Calculated properties

Compound  Symmetry  Case  Method  Theoretical band gap Eg [eV]  experimental value
CaOF  C2/m  -  DD-RSH-CAM  9.01  -
ordered Hf₀.₅Zr₀.₅O₂  P4̄m2  at 5 GPa  GLLB-SC  7.42  -
SnGe₂Te₃  Cm  -  evGW0@r²SCAN  0.29  -
Al₃AsSb₂  P3m1  -  r²SCAN0  1.89  -
zinc germanate  Imma  on the lattice of Zn2SiO4  hybrid DFT (HSE06)  3.21  unstrained Zn2GeO4 (R-3): band gap = 4.68 eV
stannite Ag₂ZnSiSe₄  I4̄2m  -  sX-LDA  1.34  -
In3AlP3As  Pmm2  on the lattice of Ga3AlP3As  hybrid DFT (HSE06)  1.74  -
RaPbSeO₆  P312  on the lattice of RaPbTeO6  DFT (r2SCAN)  1.43  -
TiAu₂  I4/mmm  -2.4% biaxial strain in the (100) plane  AM05  0.00  -
HgBeZn₂S₄  R3m  -  hybrid DFT (HSE06)  2.03  -
ordered PbS₀.₅Se₀.₅  C2/m  -  AK13  1.59  PbS0.5Se0.5 (alloy, Fm-3m): band gap = 0.33 eV (300 K)
NbTi₃N₄  Pmmm  -  hybrid DFT (HSE06)  0.00  -
PdNi₂Tl  P4/mmm  -  hybrid DFT (HSE06)  0.00  -
Ga₃AlBi₃N  Pmm2  -  hybrid DFT (HSE06)  0.00  -
LuAlTa₂O₈  Cmmm  on the lattice of ScAlTa2O8  hybrid DFT (HSE06)  4.05  -
indium nitride  F4̄3m  +1.6% biaxial strain in the (001) plane  vdW-DF2  0.00  unstrained InN (zincblende, F-43m): band gap = 0.61 eV (direct)
tin monoxide  Pca2₁  -  DFT (r2SCAN)  1.91  SnO (P4/nmm): band gap = 0.7 eV
kesterite CZTS  -  +1.2% biaxial strain in the (001) plane  hybrid DFT (HSE06)  1.39  -
CdB₂SiO₆  R3̄  on the lattice of CdB2GeO6  hybrid DFT (HSE06)  5.44  -
ZrPtGe  F4̄3m  at 6 GPa  DD-r²SCANH  1.66  -
LuY₃Ag₂  P4/mmm  -  HSEsol  0.00  -
SrHOI  P63mc  at 1.5 GPa  GLLB-SC  6.46  -
orthorhombic calcium fluoride  -  -  PBEsol+D3  7.85  CaF2 (Fm-3m): band gap = 12.0 eV (approximate value)
LaTiTaO₆  P3̄1c  -  DD-PBE0  5.71  -